DFT results

We ran DFT-PBEsol on MgSiF₆ (Fm3̄m) and found that its K0 is 88 GPa. We ran SCAN+rVV10 on MgGeP₂O₈ (C2/m) and found that its computed energy gap is 4.2 eV. We ran DFT-HSE06 on BaGaAlSe₄ (P4/nbm) and found that its a-axis lattice constant is 8.120 angstrom, its c-axis length is 6.240 angstrom, its mass per unit volume is 4.440 g/cm^3, its mean nearest-neighbor separation is 2.548 angstrom, its min. Al–1NN distance is 2.398 angstrom and its distance from aluminum to the furthest atom in its first coordination sphere is 2.398 angstrom. We ran HISS on In₂Au₃As₅ (R3m) and found that its DOS near EF (about ±0.2 eV) is 0.423 states/eV per atom. When Ag₂HgGeTe₄ (I4̄2m) (+0.5% biaxial strain in the (100) plane) is calculated with PET-OMat-S+D3(BJ) (machine-learned potential), the strain energy per atom is 0.178 meV/atom and the half-trace of the in-plane stress tensor (compression negative) is 0.170 GPa. We ran PBEsol+U on Mg3Zn2O5 (C2/m) and found that its CBM effective mass is 0.29 m0. We ran PET-OMat-S (machine-learned potential) on Sr₄SeTe₂S (Cmmm) and found that its K0 is 36 GPa. We ran DFT-HSE06 on GaAl₂PAs₂ (I4̄m2) (+2% uniaxial strain along [001]) and found that its computed energy gap is 2.0 eV. When BaLaNiO4 (I4mm) is calculated with DFT-HSE06, the ΔEf is -2.3 eV atom⁻¹. When BaMgCuAs₂ (I4̄m2) is calculated with PET-OMAD-S (machine-learned potential), the cell volume per atom is 22 Å³/atom. When CaPbF6 (Fm-3m) (at 6 GPa) is calculated with SCAN+rVV10, the cell volume per atom is 18 Å³/atom. We ran HISS on HgGa₄Bi₄Te (R3m) (on the lattice of HgGa4Sb4Te) and found that its DOS near EF (about ±0.2 eV) is 0.015 states/eV per atom. When GeSi₃ (Pmma) (+2% uniaxial strain along [100], other dimensions held) is calculated with DFT-PBEsol, the strain energy per atom is 4.360 meV/atom and the longitudinal stress in uniaxial tension (+) or compression (−) is 3.338 GPa. When CuAu-ordered CuInS₂ (+3% biaxial strain in the (100) plane, other dimensions held) is calculated with MACE-MPA-0 (machine-learned potential), the strain energy per atom is 16.54 meV/atom and the half-trace of the in-plane stress tensor (compression negative) is 3.786 GPa. We ran mTASK on InAl3N4 (Pmm2) and found that its computed smallest direct gap is 3.194 eV. When TiNbSb (I4mm) is calculated with vdW-DF3-opt2, the ΔEf is -0.3 eV atom⁻¹. When Na₂GeSeTe (P2₁/m) is calculated with DFT-PBEsol, the K0 is 20 GPa. When La3SnN (Pm-3m) is calculated with HSE12s, the computed energy gap is 0.0 eV. When CaCo₂Si₂ (I4/mmm) (+2.4% biaxial strain in the (001) plane, other dimensions held) is calculated with DFT-PBEsol, the lowest Γ-point phonon frequency excluding acoustic modes (imaginary reported as negative) is 198.4 cm^-1. When B₂NP (Pmc2₁) (-1.2% biaxial strain in the (100) plane) is calculated with GFN1-xTB (tight binding), the strain energy per atom is 5.069 meV/atom and the half-trace of the in-plane stress tensor (compression negative) is -7.845 GPa. We ran MACE-MPA-0 (machine-learned potential) on ZrTaV10 (C2/m) and found that its K0 is 140 GPa. When Sn₂Si₄GeC (Cmm2) is calculated with MS2, the DOS near EF (about ±0.4 eV) is 0.116 states/eV per atom. We ran optPBE-vdW on Cs₃RbSe₂ (P4̄m2) and found that its ΔEf is -1.2 eV atom⁻¹. We ran r2SCAN+D3(BJ) on 3R-NbS₂ (R3m) (-1% biaxial strain in the (0001) plane) and found that its lowest Γ-point phonon frequency excluding acoustic modes (imaginary reported as negative) is 224.3 cm^-1. When Ti₂SnN (P6₃/mmc) is calculated with DFT-PBEsol, the DOS near EF (about ±0.2 eV) is 0.730 states/eV per atom, the arithmetic mean of the Voigt and Reuss shear moduli is 80.67 GPa, the E_VRH is 204.4 GPa, the second-order elastic constant C11 is 229.9 GPa, the second-order elastic constant C12 is 70.89 GPa and the second-order elastic constant C13 is 115.6 GPa. We ran HISS on BaSe₂S (P4̄2₁m) (remark: without LO-TO splitting) and found that its ω_max(Γ) is 416 cm^-1. We ran DFT-r2SCAN on Zn₂NiCu (P4/mmm) and found that its ΔEf is -0.2 eV atom⁻¹. We ran DFT-r2SCAN on Ta₃W₅ (P4/mmm) and found that its a-axis lattice constant is 3.204 angstrom, its c-axis length is 12.91 angstrom, its mass per unit volume is 18.33 g/cm^3 and its mean nearest-neighbor separation is 2.758 angstrom. When Sr2TaNbF14 (Pm) (-1.5% biaxial strain in the (001) plane) is calculated with HSE06+BSE, the lowest direct exciton binding energy is 3.025 eV, the excitation energy of the lowest-lying bright excitonic state is 5.545 eV and the index of refraction n at a wavelength of 589 nm accounting for electron-hole attraction is 1.637. When Cs₄H₄S₂TeSe (Cm) is calculated with r2SCAN+D3(BJ), the CBM effective mass is 0.47 m0. When rock-salt HfN (Fm-3m) (+1.6% uniaxial strain along [111]) is calculated with r2SCAN+SOC, the cell volume per atom is 12 Å³/atom. Measurements on unstrained HfN (Fm-3m) find a volume of 11.53 Å³/atom (diffraction). When Ti2Au2C (R-3m) is calculated with DFT-HSE06, the computed energy gap is 0.0 eV.